Computed values

trigonal BTe [P-3m1] | PBEsol+D3(BJ) | computed band gap: 0.94 eV
cubic CoMn$_7$ [Fm-3m] | HSE | computed band gap: 0.00 eV
trigonal Se [P3121], +3% uniaxial strain along [0001], other dimensions held | HSE06+D3(BJ) | computed band gap: 1.25 eV; vs experiment: unstrained Se (P3121): band gap 1.86 eV
Li2SnGeAs2 [P1] | HSE12 | computed band gap: 0.00 eV
hexagonal AlCo$_6$P$_4$ [P-6m2] | HSE | computed band gap: 0.00 eV
LiNbRhTl [F-43m] | HSE | computed band gap: 1.30 eV
tetragonal NiRh$_2$Ga$_3$ [P4/mmm] | LDA | computed band gap: 0.00 eV
rhombohedral MgLa$_2$HfO$_6$ [R-3] | DD-r2SCANH | computed band gap: 7.22 eV
cinnabar-type mercury(II) telluride, +2% biaxial (11-20) strain at constant perpendicular cell length | HSE | computed band gap: 1.54 eV; vs experiment: unstrained HgTe (F-43m): band gap 0.0 eV (300 K)
trigonal Bi$_3$SbTe$_4$I$_4$ [P3m1] | r2SCAN+D3(BJ) | computed band gap: 1.36 eV
monoclinic Sc$_2$InGaN$_4$ [P2/m], +1.6% (001) biaxial strain | DD-r2SCANH | computed band gap: 2.62 eV
monoclinic Hf$_2$GeS$_4$Se$_2$ [Cm], -0.5% [010] uniaxial strain | B3LYP | computed band gap: 1.36 eV
TaMoNiAl [F-43m] | GGA-PBEsol | computed band gap: 0.00 eV
RbK3Zn2As2H2 [Pm], ε_[001] = -2.4%, uniaxial | GW (G0W0@PBEsol) | computed band gap: 2.45 eV
tetragonal Zr$_2$SiAsTe$_2$ [P-4m2], +2.25% (001) biaxial strain | HSE06+D3(BJ) (remark: doubtful: it relaxed to a cell whose proportions differ from the given one's by over 8%) | computed band gap: 0.00 eV
B2Ga2Al3P7 [R3m], on the lattice of B2Ga2Al3As7 | HSE | computed band gap: 1.49 eV
trigonal ZrSn$_2$S$_3$Se$_3$ [P3m1], +1% (0001) biaxial strain | DD-r2SCANH | computed band gap: 1.57 eV
trigonal InGa$_3$P$_2$As$_2$ [P3m1], at a pressure of 1 GPa | vdW-DF2 | computed band gap: 0.00 eV
monoclinic CuAgCdGeS$_2$Te$_2$ [C2] | HSE | computed band gap: 0.71 eV
cubic trigold nitride [Pm-3m] | SCAN | computed band gap: 0.38 eV
δ′-dititanium nitride, +2% (001) biaxial strain | rSCAN | computed band gap: 0.00 eV
trigonal Ga$_2$PAs [P3m1] | HISS | computed band gap: 1.99 eV; vs experiment: Ga2PAs (alloy, F-43m): band gap 2.0 eV (300 K)
Ga4TeSeS2 [Cm], biaxial ε∥ = -1%, (100) plane | HSEsol | computed band gap: 1.88 eV
monoclinic germanium(IV) oxide [C2/c] | HSE | computed band gap: 5.40 eV; vs experiment: GeO2 (rutile, P42/mnm): band gap 4.68 eV
orthorhombic CsRbAgSb [Ama2], +3% biaxial (001) strain at constant perpendicular cell length | MN12-SX | computed band gap: 1.11 eV
Sr2SiO4 [I4/mmm] | mBJ | computed band gap: 6.00 eV
rhombohedral Sn$_2$AsSe [R-3m], lattice parameters set to Sn$_2$AsTe values | HSE | computed band gap: 0.00 eV
NaIrS2 [P3m1] | HSE | computed band gap: 2.13 eV
rhombohedral ScSiSe$_3$ [R-3] | LDA+SOC | computed band gap: 1.05 eV
AgLaCoAl2 [P4/mmm], on the lattice of MgLaCoAl2 | LDA | computed band gap: 0.00 eV
hexagonal Sr$_3$PdAl$_3$Ge$_2$ [P-62m] | r2SCAN+SOC | computed band gap: 0.00 eV
HfRhPtZn [I-4m2] | WC | computed band gap: 0.00 eV